Sr<sub>3</sub>CuCrO<sub>6</sub> (strontium copper chromium oxide) [C2/c] by PBE+U → net magnetic moment μ 0.00 Bohr magnetons per atom
MnNi<sub>3</sub> intermetallic [Pmmm] by WC → net magnetic moment μ 1.24 Bohr magnetons per atom; vs experiment: MnNi3 (Cu3Au type (L1_2), Pm-3m): saturation moment per atom = 1.02 μB
L10 NiPt [P4/mmm] by LDA → net magnetic moment μ 0.46 Bohr magnetons per atom; vs experiment: NiPt (disordered, Fm-3m): saturation moment per atom = 0.25 μB (disordered, vibrating sample magnetometer)
CaVO<sub>3</sub> (calcium vanadium oxide) [Cmcm] by vdW-DF → net magnetic moment μ 0.20 Bohr magnetons per atom
MgNiCo<sub>4</sub>O<sub>8</sub> (magnesium nickel cobalt oxide) [F-43m] by PBEsol (remark: doubtful) → net magnetic moment μ 0.14 Bohr magnetons per atom
Ba2CrAsO6 [Fm-3m] by r²SCAN → net magnetic moment μ 0.00 Bohr magnetons per atom
CoAgCu<sub>2</sub> intermetallic [C2/m], (001) biaxial strain, ε = +2% by PBEsol → net magnetic moment μ 0.39 Bohr magnetons per atom
MnPbO<sub>4</sub> (manganese lead oxide) [Cmmm], lattice fixed to that of MnSnO<sub>4</sub> by mBJ → net magnetic moment μ 0.50 Bohr magnetons per atom
Ba2FeNbO6 [I4/mmm] by HSE06 → net magnetic moment μ 0.50 Bohr magnetons per atom
CoNi<sub>3</sub>O<sub>6</sub> (cobalt nickel oxide) [Pm] by r²SCAN → net magnetic moment μ 0.30 Bohr magnetons per atom
FeGeSi [Fmmm], (001) biaxial strain, ε = +1.5% by PBEsol → net magnetic moment μ 0.00 Bohr magnetons per atom
CrO<sub>2</sub> (chromium oxide) [P4<sub>2</sub>nm] by PBEsol (remark: not the ground state) → net magnetic moment μ 0.00 Bohr magnetons per atom; vs experiment: CrO2 (P42/mnm): saturation moment per atom = 0.667 μB (0 K)
Mn [Im-3m], at 6 gigapascals by PBEsol (remark: doubtful) → net magnetic moment μ 0.60 Bohr magnetons per atom
La<sub>2</sub>FeAlO<sub>6</sub> (lanthanum iron aluminum oxide) [P4/mmm], at 5 gigapascals by vdW-DF-cx → net magnetic moment μ 0.25 Bohr magnetons per atom
Cr<sub>2</sub>PAs [P-6m2] by PBE → net magnetic moment μ 1.10 Bohr magnetons per atom
Fe<sub>4</sub>PtNi<sub>3</sub> intermetallic [I4/mmm] by PW91 → net magnetic moment μ 1.59 Bohr magnetons per atom
fcc Fe [Fm-3m] by r²SCAN (remark: not the ground state) → net magnetic moment μ 2.80 Bohr magnetons per atom; vs experiment: Fe (fcc, Fm-3m): saturation moment per atom = 2.5 μB (film, metastable fcc, epitaxial, high-spin, lattice constant 3.65 A)
TiNbCo<sub>4</sub> intermetallic [F-43m] by TPSS → net magnetic moment μ 0.21 Bohr magnetons per atom
ScTi2V [Pmm2], on the lattice of ScHf2V by PBE → net magnetic moment μ 0.29 Bohr magnetons per atom
GeCrTe<sub>3</sub>, sheet by rSCAN → net magnetic moment μ 0.60 Bohr magnetons per atom
FeCoNi intermetallic [Imm2], (001) biaxial strain, ε = +1% by PBE → net magnetic moment μ 1.62 Bohr magnetons per atom; vs experiment: unstrained Fe0.333Co0.333Ni0.333 (alloy, Fm-3m): saturation moment per atom = 1.702 μB (5 K, SQUID magnetometry)
Cr<sub>4</sub>Fe<sub>2</sub>C (chromium iron carbide) [Fd-3m] by PBE → net magnetic moment μ 0.32 Bohr magnetons per atom
K2LiOs2O6 [R-3], -0.8% uniaxial strain along [0001] by PBE → net magnetic moment μ 0.09 Bohr magnetons per atom
MnPSe<sub>3</sub> [C2/m] by r²SCAN → net magnetic moment μ 0.00 Bohr magnetons per atom